Calculated properties

With r2SCAN+D3(BJ), we obtain for Ru3WO8 in Immm a ΔH_f of -1.48 eV per atom.
With MS2, we obtain for VRu2Mg in Fm-3m (external pressure of 10 GPa) a computed band gap of 0.00 eV.
Calculations on pentacopper silicide (Cu5Si) in P-62m (-3% uniaxial deformation along [11-20]) with mBEEF yield a D(E) averaged from about 0.2 eV below to about 0.2 eV above E_F of 0.278 states/eV per atom, a total energy per atom referenced to zero strain of 2.114 meV/atom and a stress along the uniaxial loading direction (positive for tension) of -3.133 GPa.
With HISS, we obtain for TiNbGaAl in Pmmm an atomic volume of 15.9 Å³/atom.
With HSE06+D3(BJ), we obtain for BiIn2SbTe6 in Pm (-1.5% biaxial strain in the (001) plane) a computed band gap of 0.31 eV.
With PBEsol, we obtain for Y3Lu3WO12 in R3 a static dielectric constant κ of 23.7.
With rSCAN, we obtain for alpha-LiMgP an atomic volume of 17.9 Å³/atom.
Experimentally, Zn2TiO4 (alloy, Fd-3m) has a formation enthalpy of -1652 kJ/mol (298.15 K, critical compilation of thermochemical measurements). Calculations on Zn2TiO4 in C2/m with PBEsol yield a ΔH_f of -2.12 eV per atom.
With PBEsol, we obtain for Zn2Si2Bi3Sb in C2 a ⟨d_NN⟩ (Zn site, 4-fold coordination) of 2.678 Å.
With r2SCAN, we obtain for BaAs2Sb in C2/m a ⟨d_NN⟩ (Sb site, 3-fold coordination) of 2.678 Å.
With HSE06, we obtain for K3NaN4I2 in Cm an atomic volume of 29.2 Å³/atom.
Calculations on LaAuZnSb2 in P3m1 with PBEsol yield a K_0 of 59 GPa.
With r2SCAN, we obtain for Ba2TiMnO6 in Fm-3m (remark: not the ground state) a magnetic moment of 0.30 μB/atom.
With PBEsol, we obtain for Y2Ni2Cu in Immm a lowest optical phonon frequency at Γ (imaginary shown as negative) of 113.0 cm-1.
With PBEsol, we obtain for Ru3IrGeSi3 in R3 a ΔH_f of -0.57 eV per atom.
Calculations on barium yttrium oxide (BaY2O4) in Fd-3m ((110) in-plane biaxial strain of +2.25%, no out-of-plane cell relaxation) with HSE06 yield a computed band gap of 4.65 eV.